Calculated properties

Crystal & Symmetry & Functional & Result & experiment \\
\hline
magnesium dibromide & Ibam & r2SCAN+rVV10 & energy of formation -1.58 eV/atom & MgBr2 (P-3m1): formation enthalpy -524.2 kJ/mol (powder, 298 K, solution calorimetry) \\
Ga4SiS4 & I-4 & HSE06 hybrid DFT & computed band gap 3.14 eV & - \\
cesium copper chloride (CsCuCl$_{2}$) & Cmcm & HSE06 hybrid DFT & computed band gap 3.48 eV & - \\
barium aluminum germanide (Ba$_{3}$Al$_{2}$Ge$_{2}$) & Immm & r2SCAN meta-GGA & density 4.51 g/cm³; energy above competing phases -25 meV/atom; cohesive energy 3.59 eV/atom; states at Fermi level 0.37 per eV per atom & - \\